Computed values

Within HSE, orthorhombic ordered Si0.5Ge0.4Sn0.1 [Imm2, No. 44] (at 2 GPa) is found to have a volume of 21.9 Å³ per atom.
triclinic C12H10P2Te2 [P1, No. 1] was studied in rVV10 (remark: doubtful: it relaxed to a cell whose proportions differ from the given one's by over 8%), where its volume equals 13.1 Å³ per atom.
Within r2SCAN+SOC, stumpflite (PtSb) is found to have a volume of 20.9 Å³ per atom. Measurements on it find a volume of 20.10 Å³/atom (diffraction).
monoclinic C11H7N [P21, No. 4] (+0.75% (001) biaxial strain) was studied in r2SCAN+D4, where its volume equals 10.1 Å³ per atom. Measurements on unstrained C11H7N (P21) find a volume of 10.20 Å³/atom (100 K, diffraction).
rhombohedral Mg2PbHg4Se7 [R3m, No. 160] was studied in r²SCAN, where its volume equals 29.9 Å³ per atom.
Within DFT-LDA, Mo3Al2 [P4/mbm] (at 10 GPa) is found to have a volume of 14.1 Å³ per atom.
Within GGA-PBEsol, Sc6TeSe [Amm2] (+2% biaxial strain in the (001) plane) is found to have a volume of 22.2 Å³ per atom.
Within HSE, monoclinic WCr10 [C2/m, No. 12] (+0.5% (010) biaxial strain) is found to have a volume of 11.7 Å³ per atom.